PBEsol run on LuScAl2O6 (space group Imm2, orthorhombic) (remark: without LO-TO splitting) finished: highest zone-center phonon frequency = 758 cm⁻¹
LDA run on tetragonal BaTiO3, +3% biaxial strain in the (100) plane (remark: without LO-TO splitting) finished: highest zone-center phonon frequency = 544 cm⁻¹ [experiment: unstrained BaTiO3 (P4mm): highest zone-centre phonon = 515 cm⁻¹ (single crystal, Raman)]
GFN1-xTB (tight binding) run on Sn4PbGe3 (space group P3m1) (remark: without LO-TO splitting) finished: highest zone-center phonon frequency = 233 cm⁻¹
SevenNet-0 (machine-learned potential) run on Ca2TiPbO6 (space group P4/mmm) (remark: without LO-TO splitting) finished: highest zone-center phonon frequency = 795 cm⁻¹
PBEsol run on MoAl (space group Cmmm, orthorhombic), +3% uniaxial strain along [100] (remark: without LO-TO splitting) finished: highest zone-center phonon frequency = 358 cm⁻¹
PET-OMat-S (machine-learned potential) run on TiSi (space group Cmmm, orthorhombic), +1% uniaxial strain along [001] (remark: without LO-TO splitting) finished: highest zone-center phonon frequency = 361 cm⁻¹
PBEsol run on YSi2TaO8 (space group I-4m2, tetragonal) (remark: without LO-TO splitting) finished: highest zone-center phonon frequency = 1050 cm⁻¹
rigid-ion Morse (force field) run on ordered Ba0.5Ca0.5ZrO3 (space group Cmcm, orthorhombic) (remark: without LO-TO splitting) finished: highest zone-center phonon frequency = 919 cm⁻¹
PBEsol run on HfSiO4 (space group P-6m2, hexagonal), -1% biaxial strain in the (10-10) plane (remark: without LO-TO splitting) finished: highest zone-center phonon frequency = 1185 cm⁻¹ [experiment: unstrained HfSiO4 (I41/amd): highest zone-centre phonon = 1018 cm⁻¹ (Raman spectroscopy)]
MACE-MPA-0 (machine-learned potential) run on HgBi3 (space group Pm-3m, cubic) (remark: without LO-TO splitting) finished: highest zone-center phonon frequency = 48 cm⁻¹
PBE run on CuAu-I ordered InGaAs2 (space group P-4m2) (remark: without LO-TO splitting) finished: highest zone-center phonon frequency = 229 cm⁻¹
PBEsol run on Mg3SeTe2 (space group Imm2, orthorhombic), +2.25% biaxial strain in the (010) plane, other dimensions held (remark: without LO-TO splitting) finished: highest zone-center phonon frequency = 267 cm⁻¹